First-principles data

r2SCAN run on alpha-aluminum arsenate finished: volume = 14 Å³ per atom [expt.: volume = 13.66 Å³/atom (diffraction)]
r2SCAN+U run on BaCaO₇V₂ in Pnma finished: volume = 15 Å³ per atom
r2SCAN run on GeSc₄Te₄ in R3̄m finished: volume = 28 Å³ per atom
r2SCAN run on AlEr₂Te in Cmcm finished: volume = 26 Å³ per atom
r2SCAN run on Hf₄N₈Zr₃ in C2/m finished: volume = 12 Å³ per atom
r2SCAN+rVV10 run on Ti4SiC2 in Cmcm finished: volume = 13 Å³ per atom
r2SCAN run on Br₃CaIn in Cmcm finished: volume = 33 Å³ per atom
r2SCAN run on LiPd₆Pt in Fm3̄m finished: volume = 15 Å³ per atom
PBEsol run on Pt₃Si₂ in Cmcm finished: volume = 15 Å³ per atom
PBEsol run on nickel (Ni) in Fm3̄m finished: volume = 10 Å³ per atom [expt.: volume = 10.94 Å³/atom (293 K, diffraction)]
r2SCAN+U+rVV10 run on MoNb₃O₈ in Cm finished: volume = 14 Å³ per atom
HSE06 run on Al₂CaO₇Sb₂ in R3̄c finished: volume = 15 Å³ per atom